Calculated properties

Compound & Space group & Case & Method & Remark & Computed lowest direct band-gap energy E$_{dir}$ [eV] & experiment \\
\hline
alpha-germanium telluride & R3m & -2% (0001) biaxial strain & hybrid DFT (HSE06) & doubtful: the step to a band edge, which was taken from another method's bands, may not hold here & 0.635 & - \\
ordered Ge$_{0.25}$Si$_{0.75}$ & P3m1 & uniaxial ε_[0001] = -1.5%, ε$_⊥$ = 0 & HSE06@PBE & - & 1.211 & - \\
calcite-type cadmium carbonate & - & 3 GPa & PBE0@PBE & - & 6.434 & - \\
ZnSiN$_2$ (zinc silicon nitride) & R3m & - & PW91 & - & 0.774 & - \\
famatinite-type In$_{0.25}$Ga$_{0.75}$P & I-42m & - & PBE+D3(BJ) & - & 1.479 & - \\
HgGa2Se4 & I-4 & on the lattice of HgGa2S4 & HSE06@PBE & - & 1.969 & unstrained HgGa2Se4 (thiogallate, I-4): smallest direct gap 1.95 eV (300 K, optical) \\
K$_2$CdCl$_4$ (potassium cadmium chloride) & I4/mmm & - & rSCAN & - & 4.187 & - \\
zinc-blende BP & F-43m & +1.5% biaxial strain in the (110) plane, other dimensions held & GFN1-xTB (tight binding) & - & 2.967 & BP (F-43m): smallest direct gap 4.25 eV (film, photo- and electroreflectance) \\
GeSi2 & P3m1 & - & DFT (PBEsol) & - & 1.161 & - \\
ordered In$_{0.5}$Sc$_{0.5}$N & P3m1 & - & hybrid DFT (HSE06) & - & 2.534 & - \\
InAl3P4 & P-43m & - & DFT (PBEsol) & - & 1.638 & - \\
wurtzite zinc oxide & - & -0.8% (0001) biaxial strain & HSE06@PBE & - & 2.576 & unstrained ZnO (P63mc): band gap 3.3 eV (298 K) \\